Compound & Space group & System & Functional & Remark & Result & measured \\
\hline
GeSi2 & P3m1 & - & DFT (LDA) & without LO-TO splitting & highest Γ-point phonon frequency 496 cm^-1 & - \\
cuprite Cu2O & - & (001)-plane biaxial strain: -1.2% & DFT-PBEsol & - & lowest zone-center optical phonon frequency (negative if imaginary) 65.68 cm^-1 & - \\
wurtzite InP & P63mc & - & DFT-PBEsol & - & volumetric mass density 4.782 g/cm^3; mean nearest-neighbour distance 2.541 angstrom; lattice parameter a 4.146 angstrom; unit-cell edge length c 6.804 angstrom; mean P-site bond distance (CN = 4) 2.543 angstrom & InP (F-43m): density 4.79 g/cm³ (300 K); InP (P63mc): a = 4.142, c = 6.801 Å (nanostructure, X-ray diffraction) \\
MgCaO2 & R-3m & - & PBE+D3 & doubtful & conduction-band effective mass 0.72 m0 & - \\
HfSnS4 & P-3m1 & (0001)-plane biaxial strain: +2.4% & PBE+D3(BJ) & without LO-TO splitting & highest Γ-point phonon frequency 337 cm^-1 & - \\
Li3N & P6/mmm & +3% biaxial strain in the (10-10) plane & DFT-PBEsol & - & unit-cell edge length c 3.965 angstrom; volumetric mass density 1.265 g/cm^3; mean nearest-neighbour distance 2.018 angstrom; shortest N nearest-neighbour distance 1.982 angstrom; longest N bond length in the first coordination shell 2.135 angstrom; perpendicular strain ε⊥ along the (10-10) normal -0.733 % & unstrained Li3N (P6/mmm): a = 3.648, c = 3.875 Å (293 K, powder X-ray diffraction), density 1.27 g/cm³ \\
AgNO2 & Imm2 & - & PBEsol+D3 & - & volume 12.5 Å³/atom & volume 14.10 Å³/atom (diffraction) \\
Ge2N2O & Cmc21 & -3.6% biaxial strain in the (100) plane, other dimensions held & DFT (LDA) & - & conduction-band effective mass 0.33 m0 & - \\
MnBr2 & C2/m & applied [010]–[001] shear of +3% & rev-vdW-DF2 & - & largest single-site spin moment (m_max) 4.369 Bohr magnetons; E_strained − E_unstrained 0.455 meV atom⁻¹; shear stress τ 0.186 GPa & unstrained MnBr2 (CdI2 type, P-3m1): ordered moment 5 μB (for Mn) \\
GeSi5C5Sn & R3 & -1% biaxial strain in the (0001) plane & DFT-PBE & - & volume 12.6 Å³/atom & - \\
Bi2CrIrO6 & P4mm & - & DFT-PBEsol & - & magnetic moment per atom 0.29 μB per atom & - \\
Mg3InGaO6 & R3m & -1.5% uniaxial strain along [0001] & DFT-r2SCAN & - & calculated energy gap 2.69 eV & - \\